Compound  Symmetry  Case  experiment  Theory  Theoretical minimum direct energy gap [eV]
Ge3SiO8  P2  +0.5% biaxial strain in the (001) plane  -  PBE0@PBE  5.184
ordered InCl0.5I0.5  No. 38  -  -  GW (G0W0 from PBE)  2.007
potassium bromide  No. 225  same cell size and shape as KCl  unstrained KBr (rock salt, Fm-3m): band gap = 7.4 eV (mostly low-temperature values)  LDA  4.380
tungsten disulfide  -  nanosheet, isotropic in-plane strain of +2%  -  WC  1.674
Ga3AlP2As2  No. 6  +1.6% (001) biaxial strain, out-of-plane dimension fixed  -  HSE06@PBE  1.654
ScInAl4N6  No. 8  -  -  PBEsol  2.907
chlorargyrite (silver chloride)  -  [110], [001] shear strain component = +1.12%  unstrained AgCl (Fm-3m): smallest direct gap = 5.1 eV (roughly, at an unstated temperature, from the absorption edge)  PBEsol0  4.659
BaSrHf2O6  No. 121  -  -  PBE  3.853